DFT results

HSE06 hybrid DFT gives rhombohedral CsPaI<sub>6</sub> in R-3m a calculated band gap of 2.22 eV.
TASK predicts that chalcopyrite BeSiAs<sub>2</sub> has a calculated band gap of 1.77 eV.
HSE06+D3 predicts that NaO2 in C2/c has a calculated band gap of 2.21 eV.
HSE06 hybrid DFT gives hexagonal scandium aluminate (ScAlO<sub>3</sub>) in P6<sub>3</sub>cm a calculated band gap of 6.34 eV.
r2SCAN meta-GGA predicts that tetragonal MgRu<sub>2</sub>RhIr<sub>2</sub> in P4mm has a calculated band gap of 0.00 eV.
HSE06 hybrid DFT predicts that SiSF8 in R3 has a calculated band gap of 7.63 eV.
r²SCAN+rVV10 predicts that CdZnSb4 in P41 has a calculated band gap of 0.87 eV.
HSE06 hybrid DFT predicts that tetragonal K<sub>2</sub>MgH<sub>4</sub> in I4/mmm has a calculated band gap of 4.56 eV.
HSE06 hybrid DFT predicts that rhombohedral KSiB<sub>3</sub> in R-3m has a calculated band gap of 3.21 eV.
an optimally tuned hybrid with spin-orbit coupling predicts that HfSnO4 in Pmmm has a calculated band gap of 4.49 eV.
HSE06 hybrid DFT predicts that tetragonal Lu<sub>2</sub>CrO<sub>6</sub> in P4<sub>2</sub>/nnm has a calculated band gap of 3.50 eV.
r2SCAN meta-GGA gives BaSr3Pd2O6 in Pmm2 a calculated band gap of 0.57 eV.
HSE06 hybrid DFT predicts that monoclinic Pd<sub>3</sub>Pt<sub>5</sub>Se<sub>8</sub> in P2/m has a calculated band gap of 0.63 eV.
HSE06+D3 gives rhombohedral ThTeS in R3m a calculated band gap of 2.18 eV.
HSE06 hybrid DFT predicts that cubic germanium telluride (GeTe) in P2<sub>1</sub>3 has a calculated band gap of 0.53 eV. In experiments on GeTe (distorted rock salt, R3m), the band gap is 0.6 eV.
HSE06 hybrid DFT predicts that monoclinic BNSe in P2<sub>1</sub> has a calculated band gap of 1.88 eV.